First-principles data

Crystal  Symmetry  Case  measured  Functional  Remark  Result
Co2ZrSi2  I4/mmm  +3% biaxial strain in the (100) plane  -  r²SCAN  -  volume 13.8 Å³/atom
tetragonal PdTa2Sb3  P-4m2, No. 115  -  -  GGA-PBEsol  -  formation energy -0.16 eV/atom
orthorhombic RbCs3OCl2  Immm, No. 71  -  -  GGA-PBEsol  -  lowest optical phonon at the zone centre (negative if imaginary) -28.67 cm⁻¹
TaMoCr2C2  Pm  -  -  SevenNet-l3i5 (machine-learned potential)  -  formation energy -0.21 eV/atom
Cd7Se6Te  R3m  -  -  MACE-MPA-0 (machine-learned potential)  -  lowest optical phonon at the zone centre (negative if imaginary) 17.41 cm⁻¹
tetragonal InFe2Si  P4/mmm, No. 123  spins alternating (100) planes  -  HISS  doubtful: it includes the strain energy of another functional's geometry  energy relative to the ferromagnetic start 35.88 meV per Fe atom
Cs2LiYI6  Fm-3m  -  -  HSE  -  mean electron effective mass 0.92 m_e
triclinic SnAg2GeSi2P6  P1, No. 1  P1 order with 50% unlike pairs  -  GGA-PBEsol  -  volume 20.7 Å³/atom
trigonal MnFe2  P-3m1, No. 164  -  -  GGA-PBEsol  -  lowest optical phonon at the zone centre (negative if imaginary) 203.3 cm⁻¹
rhombohedral InSbS2  R3m, No. 160  -  -  r2SCAN50  -  computed band gap 2.26 eV
rhombohedral copper(II) hexafluorozirconate (CuZrF6)  R-3, No. 148  -  -  PBEsol+DMFT  -  computed band gap 6.33 eV
2H-tungsten(IV) telluride  P6_3/mmc, No. 194  -  -  rev-vdW-DF2  doubtful  hole mass (harmonic mean over directions) 0.478 m_e
orthorhombic CoMoSi  Pnma, No. 62  -  -  GGA-PBEsol  -  elastic Debye temperature 557.5 K
hexagonal dimanganese phosphide (Mn2P)  P6_3/mmc, No. 194  -  Mn2P (P-62m): volume 12.26 Å³/atom (diffraction)  HISS  -  volume 10.8 Å³/atom
tetragonal SnNa2MgS4  P-42m, No. 111  -  -  PET-OMAD-S (machine-learned potential)  -  elastic constant C44 4.73 GPa; Poisson's ratio (Hill average) 0.398
cubic AlMn4Ti  F-43m, No. 216  -  -  GGA-PBEsol  -  density of states within about 0.2 eV of the Fermi level 1.280 states/eV per atom
LaCuAuGa2  I-4m2  -  -  r²SCAN  -  density 9.071 g/cm³; mean distance to the nearest neighbour 2.694 Å; lattice constant a 4.412 Å; lattice constant c 10.14 Å; mean distance from the Ga site to its 5 nearest neighbours 2.542 Å
A-type lanthanum sesquioxide  -  +3.6% shear strain between [0001] and [1-100]  -  GGA-PBEsol  -  energy relative to the unstrained cell 4.252 meV/atom; shear stress 2.387 GPa
hexagonal NiVGe  P-6m2, No. 187  -  -  LDA  -  density of states within about 0.2 eV of the Fermi level 1.061 states/eV per atom; mean Fermi velocity 1.826 10⁵ m/s
cubic FeYb2H6  Fm-3m, No. 225  -  -  optPBE-vdW  -  mean electron effective mass 1.05 m_e
MgZnSe2  P3m1  +3% uniaxial strain along [0001]  -  PET-MAD-S 1.6+D3(BJ) (machine-learned potential)  -  volume 24.4 Å³/atom
orthorhombic AlGa3PAs3  Pmm2, No. 25  +3% uniaxial strain along [100], other dimensions held  -  HSE  -  computed smallest direct gap 1.662 eV; energy relative to the unstrained cell 8.589 meV/atom; uniaxial stress, positive in tension 4.157 GPa
AgZnInSe3  Cm  -  -  r²SCAN  -  shear modulus (Hill average) 17.48 GPa; Young's modulus (Hill average) 47.43 GPa; Poisson's ratio (Hill average) 0.357; longitudinal speed of sound in a polycrystal 3.759 km/s; transverse speed of sound in a polycrystal 1.772 km/s
hexagonal In2PdY6  P-62m, No. 189  -  -  MACE-MPA-0 (machine-learned potential)  -  volume 28.4 Å³/atom